Q: What does TM give for Cu₂Ge (P4/nmm, No. 129) (remark: doubtful: it includes the strain energy of another functional's geometry)?
A: The enthalpy of formation is 0.01 eV per atom.

Q: What does r²SCAN give for YNi₂B₂C (yttrium nickel borocarbide) (I4/mmm, No. 139)?
A: The mean atomic volume is 10.7 A^3/atom.

Q: What does LAK give for CuNbRu₂ (P4/mmm, No. 123) (remark: doubtful: it includes the strain energy of another functional's geometry)?
A: The enthalpy of formation is -0.06 eV per atom.

Q: What does SevenNet-0 (machine-learned potential) give for Li₂SnZn (F4̄3m, No. 216)?
A: The mean atomic volume is 17.4 A^3/atom.
In experiments on Li2SnZn (Fm-3m), the volume is 18.38 Å³/atom (diffraction).

Q: What does r²SCAN give for Cu₃S₄Sb (P4̄3m, No. 215)?
A: The a is 5.560 Å, the density ρ is 4.257 g/cm^3, the average nearest-neighbor distance ⟨dNN⟩ is 2.400 Å and the distance from S to its farthest first-shell neighbor is 2.404 Å.
In the lab, Cu3S4Sb (famatinite, I-42m) shows a density of 4.635 g/cm³ (300 K).

Task: estimate the HSE result for Sc₂S₃ (scandium(III) sulfide) (Fddd, No. 70) (+1.6% uniaxial strain along [001]) (remark: doubtful).
Answer: me* 0.46 m_0

Q: What does LAK give for Bi₃BrO₄ (P4/mmm, No. 123)?
A: The me* is 0.30 m_0.

Q: What does HSE12s give for Au₅Pt (P6̄2m, No. 189)?
A: The mean atomic volume is 17.2 A^3/atom.